CaTlSeCl [R3m] by LDA -> average volume per atom 28 Å3/atom
SrO (strontia) [P63/mmc] by r²SCAN -> average volume per atom 17 Å3/atom [experiment: SrO (Fm-3m): volume = 14.99 Å³/atom (diffraction)]
HfBi2 [P4/nmm] by r²SCAN -> average volume per atom 27 Å3/atom
CaSr2As2 [P-3m1] by PET-MAD-S 1.6 (machine-learned potential) -> average volume per atom 31 Å3/atom
B3 magnesium telluride, -1% uniaxial strain along [001] by PET-MAD-S 1.6 (machine-learned potential) -> average volume per atom 34 Å3/atom [experiment: unstrained MgTe (P63mc): volume = 33.00 Å³/atom (diffraction)]
monoclinic hafnium dioxide [P21/c], +3% uniaxial strain along [001] by PET-OMAD-S (machine-learned potential) -> average volume per atom 12 Å3/atom [experiment: unstrained HfO2 (P21/c): volume = 11.53 Å³/atom (diffraction)]
Cs3RbPd2Te4 [C2], at 1 GPa by SevenNet-l3i5 (machine-learned potential) -> average volume per atom 37 Å3/atom
ordered Si0.5Ge0.5 [Imm2], at 1.5 GPa by PET-OMat-S (machine-learned potential) -> average volume per atom 23 Å3/atom
ordered Zr0.75Ti0.25AuAl [C2/m] by r²SCAN -> average volume per atom 18 Å3/atom
Na2TeBr3Cl3 [Cm] by r²SCAN -> average volume per atom 31 Å3/atom
InAlO3 [R3m], +1.5% uniaxial strain along [11-20] by r2SCAN+rVV10 -> average volume per atom 11 Å3/atom
In3GaTe2S2 [Cm] by rVV10 -> average volume per atom 32 Å3/atom
AuIn2AsTe2 [I-4m2] by BEEF-vdW -> average volume per atom 34 Å3/atom
L10 MnPd [P4/mmm] by HSE06 -> average volume per atom 15 Å3/atom [experiment: volume = 14.84 Å³/atom (diffraction)]
3R-molybdenum diselenide, +1% uniaxial strain along [1-100] by rVV10 -> average volume per atom 21 Å3/atom
CsRb2Br3 [P-3m1] by PET-MAD-S 1.6 (machine-learned potential) -> average volume per atom 44 Å3/atom